Computed values

Q: What does optB86b-vdW give for tetragonal MgNaAs (space group P4/nmm) (-1.5% biaxial strain in the (001) plane)?
A: The atomic volume is 22 A^3/atom.
In the lab, unstrained MgNaAs (P4/nmm) shows a volume of 23.18 Å³/atom (diffraction).

Task: estimate the MS2 result for cubic NiFe (space group Pm$\bar{3}$m).
Answer: average DOS within approximately ±0.2 eV of the Fermi level 1.090 states/eV per atom, Fermi velocity averaged over the Fermi surface 3.499 10⁵ m/s, degree of spin polarisation around E$_F$ -70.05 % and maximum local spin moment 2.932 Bohr magnetons
Measurements on Fe0.5Ni0.5 (alloy, Fm-3m) find an ordered moment of 2.6 μB (for Fe, neutron diffraction and magnetometry).

Q: What does r²SCAN give for osbornite (TiN) (-1.5% uniaxial strain along [001])?
A: The computed bandgap is 0.0 eV.
Measurements on unstrained TiN (rock-salt (B1), Fm-3m) find a band gap of 0 eV (a metal, no gap).

Q: What does GGA-PBEsol give for W3ReO12 (space group P4/mmm) (remark: doubtful)?
A: The average DOS within approximately ±0.4 eV of the Fermi level is 0.116 states/eV per atom.

Task: estimate the GGA-PBE result for orthorhombic MoWN$_2$ (space group Pmm2) (-1% biaxial strain in the (100) plane).
Answer: longest N–neighbour distance in the first coordination sphere 2.212 Å and strain perpendicular to the (100) plane 0.715 %

Task: estimate the GGA-PBE result for HfZrGe2O8 (space group Amm2).
Answer: electron band mass 0.26 m_0

Q: What does GGA-PBEsol give for Fe2CoNi2 (space group R-3m) (-1.5% biaxial strain in the (0001) plane)?
A: The computed bandgap is 0.0 eV.

Task: estimate the PBE0 result for zinc-blende BP (-1.2% biaxial strain in the (110) plane).
Answer: computed lowest direct bandgap 4.890 eV
In the lab, BP (F-43m) shows a smallest direct gap of 4.25 eV (film, photo- and electroreflectance).